DFT results

We ran DFT-PBEsol on Mg2CuF8 [C2/m] and found that its V/N is 11.0 Å³ per atom.

We ran SevenNet-l3i5 (machine-learned potential) on CaRhCl6 [R-3] and found that its compression modulus is 17 GPa.

We ran HISS on ZrTi3B2 [Cm] and found that its density of electronic states g(E) within roughly 0.4 eV on either side of the Fermi level is 0.462 states/eV per atom.

We ran DFT (r2SCAN) on O3-NaTiO2 and found that its density of electronic states g(E) within roughly 0.2 eV on either side of the Fermi level is 0.524 states/eV per atom and its mean carrier speed at the Fermi energy is 2.988 10⁵ m/s.

We ran hybrid DFT (HSE06) on SrCaLa2CoTe2O12 [R3] and found that its theoretical energy band gap is 3.95 eV.

When MoWSi2C4 [P3m1] is calculated with DFT-PBEsol, the formation enthalpy is 0.18 eV/atom.

When tungsten digermanide (WGe2) [I4/mmm] (biaxial ε∥ = +3.6%, (001) plane) is calculated with WC, the density of electronic states g(E) within roughly 0.2 eV on either side of the Fermi level is 0.269 states/eV per atom, the mean carrier speed at the Fermi energy is 4.011 10⁵ m/s, the strain energy Es is 44.88 meV per atom and the average of the two in-plane principal stresses (tension taken as positive) is 12.98 GPa.

When Ti3SSe3Te2 [P3m1] (in the unit cell of Hf3SSe3Te2) is calculated with DFT (LDA) (remark: doubtful: the average over energy may be far from the value at the Fermi level itself, and can even change the other way), the density of electronic states g(E) within roughly 0.2 eV on either side of the Fermi level is 0.411 states/eV per atom.

When Pt5Ni4Cu [P4/mmm] is calculated with EAM (force field), the Hill-averaged shear modulus GH is 56.50 GPa, the Young's modulus (Voigt–Reuss–Hill average) is 155.6 GPa, the elastic constant C11 is 297.5 GPa, the elastic constant C12 is 151.1 GPa, the elastic constant C13 is 191.9 GPa and the elastic constant C33 is 235.7 GPa.

When LaCoH6 [R-3m] is calculated with TM, the formation enthalpy is -0.45 eV/atom.

We ran DFT (r2SCAN) on Cu3Bi [Pmmn] and found that its formation enthalpy is 0.18 eV/atom.

In the lab, BiInO3 (Pna21) shows a = 5.955, b = 5.602, c = 8.386 Å (diffraction, on the paper's own axes). When orthorhombic perovskite bismuth indate [Pna2_1] (biaxial ε∥ = +1.5%, (100) plane) is calculated with DFT (r2SCAN), the a is 5.894 Å, the b lattice parameter is 5.722 Å, the lattice constant c is 8.542 Å, the D_calc is 8.573 g cm⁻³, the mean nearest-neighbour (NN) spacing is 2.160 Å and the minimum first-shell distance around O is 2.149 Å.

When Y3In2N5 [Immm] is calculated with SevenNet-0 (machine-learned potential), the Hill-averaged shear modulus GH is 78.75 GPa, the Young's modulus (Voigt–Reuss–Hill average) is 202.7 GPa, the Hill-averaged Poisson ratio is 0.287, the longitudinal sound speed in the polycrystalline material is 6.300 km s⁻¹, the transverse sound velocity vt of the polycrystalline aggregate is 3.445 km s⁻¹ and the Debye temperature from elastic wave velocities is 472.6 K.

When InCr4NiSe8 [F-43m] (+2.25% [001] uniaxial strain, lateral dimensions fixed) is calculated with DFT (r2SCAN), the magnetic moment is 0.93 μ_B/atom.

When NaLiTiTeO6 [R3] is calculated with WC (remark: doubtful: it includes the strain energy of another functional's geometry), the formation enthalpy is -2.03 eV/atom.

When Pb3Zn2Se2Te3 [R3m] is calculated with DFT (r2SCAN), the V/N is 30.1 Å³ per atom.

When Au2ClF3 [C2] (shear strain of +3.6% between the [001] and [010] directions) is calculated with r²SCAN+D3(BJ), the theoretical minimum direct band gap is 0.290 eV.

We ran MS-PBEl on Mo3Si4C7 [R3m] (external pressure of 10 GPa) (remark: doubtful: the average over energy may be far from the value at the Fermi level itself, and can even change the other way) and found that its density of electronic states g(E) within roughly 0.4 eV on either side of the Fermi level is 0.338 states/eV per atom.

When Be2SnGePAs3 [P1] (external pressure of 1 GPa) is calculated with GLLB-SC, the electron effective mass is 0.33 m_0.

When Zn2CrO4 [C2/c] (in the unit cell of Zn2WO4) is calculated with DFT (r2SCAN), the electron effective mass is 1.27 m_0.

We ran hybrid DFT (HSE06) on Mg2Hf2SbAs [Cmcm] (biaxial ε∥ = +0.5%, (001) plane) and found that its theoretical energy band gap is 0.00 eV.

We ran PET-OMat-S (machine-learned potential) on Fe2PdPtTe8 [C2/m] (+1% biaxial strain in the (001) plane) and found that its strain energy Es is 0.904 meV per atom and its average of the two in-plane principal stresses (tension taken as positive) is 0.570 GPa.

We ran DFT-PBEsol on Nb5W [P4/mmm] and found that its theoretical energy band gap is 0.00 eV.

When GeI3 [R-3] is calculated with optPBE-vdW, the V/N is 45.1 Å³ per atom.